hexagonal AgCl in P63mc by DFT-PBEsol -> bulk modulus 39 GPa [lab value: AgCl (Fm-3m): bulk modulus 44 GPa]
trigonal CdPbSeTe in P3m1 by DFT-HSE06 -> calculated band gap 1.21 eV
trigonal HfWCN in P3m1, uniaxially strained by +1.5% along [0001] by DFT-PBEsol -> volume 11.1 Å³ per atom
trigonal KNiMo2O8 in P-3m1 by PBE+U -> lattice constant a 5.780 Å, lattice constant c 7.224 Å
zinc-blende Si0.5Ge0.5, (001) plane strained biaxially by +1.5% by GW (G₀W₀@PBE) -> calculated band gap 0.80 eV [lab value: Si0.5Ge0.5 (alloy, amorphous): optical gap 1.43 eV (film, hydrogenated a-Si,Ge:H, about 50 at.% Ge, magnetron sputtered, Tauc plot)]
tetragonal ordered Hf0.5Zr0.5Se2 in P-4m2 by HSE06@PBE -> calculated smallest direct gap 1.200 eV
rock-salt CdTe in Fm-3m, (001) plane strained biaxially by -0.5% by DFT-PBEsol (remark: doubtful) -> density of states at the Fermi level 0.489 states/eV per atom
Ga6P5As in Pmm2, -0.8% biaxial strain in the (100) plane by DFT-PBE -> longest distance from P to its first shell of neighbours 2.391 Å, strain normal to the (100) plane 0.416 %